CuPt-ordered InP<sub>0.5</sub>As<sub>0.5</sub> was studied in r2SCAN (remark: doubtful: it includes the strain energy of another functional's geometry), where its heat of formation equals -0.38 eV per atom.
Within PBE+U, Ag<sub>10</sub>CoPb<sub>3</sub>O<sub>12</sub> (C2, no. 5) is found to have a net magnetization of 0.15 μB per atom.
indium(III) oxide (R3m, no. 160) was studied in PET-OMat-S+D3(BJ) (machine-learned potential), where its lowest ω<sub>opt</sub>(Γ) (< 0 if imaginary) equals 90.21 cm^-1.
Within PET-MAD-S 1.6+D3(BJ) (machine-learned potential), InBNP (P3m1, no. 156) is found to have an elastic stiffness constant C<sub>44</sub> of 24.09 GPa, a VRH Poisson's ratio of 0.320, a polycrystalline P-wave velocity of 6.454 km/s, a shear sound speed (polycrystalline) of 3.322 km/s and a Debye temperature from elastic wave velocities of 463.0 K.
Within PBEsol, RbMg<sub>2</sub>AsSe (I-4m2, no. 119) is found to have an effective mass of electrons of 0.14 m0.
Within PBE0@PBE, wurtzite zinc sulphide is found to have a calculated band gap of 3.95 eV. When ZnS (P63mc) is measured, the band gap is 3.91 eV (2H, 2 K, gap at Gamma).
w-aluminum nitride ((0001)-plane biaxial strain: +2%) was studied in r2SCAN, where its total (electronic + ionic) dielectric constant equals 8.6. Experimentally, unstrained AlN (wurtzite, P63mc) has a static permittivity of 8.5 (300 K).
ilmenite NiTiO3 (R-3) (+2.4% uniaxial strain along [1-100]) was studied in PET-OMat-S (machine-learned potential), where its E<sub>strain</sub> equals 4.006 meV per atom and its tension-positive uniaxial stress equals 5.241 GPa.
Within PET-OMAD-S (machine-learned potential), Na<sub>2</sub>PtO<sub>2</sub> (Immm, no. 71) (under uniaxial strain of +1% in the [001] direction) is found to have an average volume per atom of 13.7 Å3/atom. Experiment gives unstrained Na2PtO2 (Immm) a volume of 13.71 Å³/atom (diffraction).
Within TPSS, cubic MgPb<sub>2</sub>TeO<sub>6</sub> is found to have an average volume per atom of 12.7 Å3/atom. Measurements on it find a volume of 12.79 Å³/atom (diffraction).
Within RPBE, Si<sub>2</sub>CN<sub>4</sub> (Aea2, no. 41) is found to have a calculated band gap of 4.45 eV.
CuSiSb<sub>2</sub> (P4/mmm, no. 123) (under 4 GPa) was studied in rSCAN, where its average volume per atom equals 19.1 Å3/atom.
Within HSE06@PBE, corderoite (Hg<sub>3</sub>S<sub>2</sub>Cl<sub>2</sub>) (I2<sub>1</sub>3, no. 199) (under 4 GPa) is found to have a calculated band gap of 3.07 eV. Experiment gives Hg3S2Cl2 (I213) at ambient pressure a band gap of 2.56 eV (indirect).
Pb2NbSnO6 (P4/mmm) was studied in r2SCAN, where its ρ equals 8.796 g/cm³, its nearest-neighbor distance averaged over all atoms equals 2.193 angstrom, its cell parameter a equals 4.093 angstrom, its c-axis length equals 8.137 angstrom and its mean bond length between the Nb site and its 6 nearest neighbours equals 2.025 angstrom.
ZnPbZr<sub>2</sub>S<sub>6</sub> (Pmm2, no. 25) was studied in PET-MAD-S 1.6 (machine-learned potential), where its lowest ω<sub>opt</sub>(Γ) (< 0 if imaginary) equals 13.04 cm^-1.
Within PBEsol, La<sub>3</sub>Al<sub>3</sub>N<sub>2</sub>O<sub>6</sub> (Cm, no. 8) is found to have a harmonic mean of the directional hole effective masses of 3.691 m0.
Within MACE-MPA-0 (machine-learned potential), PdNiGeSi (Pmn2<sub>1</sub>, no. 31) (-3% biaxial (001) strain at constant perpendicular cell length) is found to have an E<sub>strain</sub> of 27.88 meV per atom and a mean in-plane stress σ<sub>∥</sub> (positive = tensile) of -11.48 GPa.
Within LDA, alpha-titanium is found to have a DOS within ~0.2 eV of E<sub>F</sub> of 1.043 states/eV per atom.
ordered YTa<sub>0.5</sub>Nb<sub>0.5</sub>O<sub>4</sub> (C2, no. 5) (under uniaxial strain of +3% in the [010] direction) was studied in PW91, where its calculated direct band gap equals 3.795 eV.
Within optB88-vdW, LiBi (P4/mmm, no. 123) (remark: doubtful) is found to have a DOS within ~0.2 eV of E<sub>F</sub> of 0.347 states/eV per atom.
Nb2WMoS8 (P3m1) was studied in PBEsol (remark: doubtful), where its DOS within ~0.4 eV of E<sub>F</sub> equals 0.350 states/eV per atom.
Within r2SCAN, CaMg<sub>5</sub>SnGeO<sub>2</sub> (Amm2, no. 38) is found to have an average volume per atom of 16.6 Å3/atom.
ordered Ba<sub>0.5</sub>Sr<sub>0.5</sub>TiO<sub>3</sub> (Amm2, no. 38) (keeping the BaSrZr<sub>2</sub>O<sub>6</sub> lattice) was studied in r2SCAN, where its calculated direct band gap equals 3.066 eV. As measured, Ba0.5Sr0.5TiO3 (alloy, Pm-3m) has a smallest direct gap of 3.96 eV (film, optical transmittance).
Within PET-OMat-S (machine-learned potential), ordered Hf<sub>0.25</sub>Zr<sub>0.75</sub>O<sub>2</sub> (I-42m, no. 121) ((110)-plane biaxial strain: -0.75%) is found to have an average volume per atom of 11.4 Å3/atom.
Within PBEsol, ZrMoN2 (P4/mmm) (on the lattice of ZrHfN2) is found to have a compression modulus of 222 GPa.
RbAlSiO<sub>4</sub> (P6<sub>3</sub>, no. 173) (keeping the KAlSiO<sub>4</sub> lattice) was studied in PBEsol, where its effective mass of electrons equals 0.46 m0.
Within PBEsol, rock-salt cesium iodide is found to have a calculated band gap of 3.71 eV. Experimentally, CsI (Pm-3m) has a band gap of 6.4 eV (host lattice of activated phosphor).
Within r2SCAN+SOC, LiI (Fm-3m) (at 3 GPa) is found to have a calculated direct band gap of 5.307 eV. Measurements on LiI (Fm-3m) at ambient pressure find a band gap of 6.0 eV.
Within LAK, HfMn2 (P63/mmc) is found to have a DOS within ~0.4 eV of E<sub>F</sub> of 1.119 states/eV per atom.
MnSbS<sub>3</sub> (R-3, no. 148) ((0001)-plane biaxial strain: -0.8%) was studied in rVV10, where its cell parameter a equals 6.388 angstrom, its c-axis length equals 17.80 angstrom, its ρ equals 4.321 g/cm³, its nearest-neighbor distance averaged over all atoms equals 2.417 angstrom, its d<sub>min</sub>(S–first shell) equals 2.358 angstrom and its first-shell S bond distance (max.) equals 2.939 angstrom.
Within PBE+U, Na<sub>2</sub>V<sub>2</sub>O<sub>5</sub>F<sub>2</sub> (C2/c, no. 15) is found to have an average volume per atom of 18.8 Å3/atom.
Within PBE+U, LiCa2Co3O6 (Fmmm) is found to have an average volume per atom of 11.6 Å3/atom.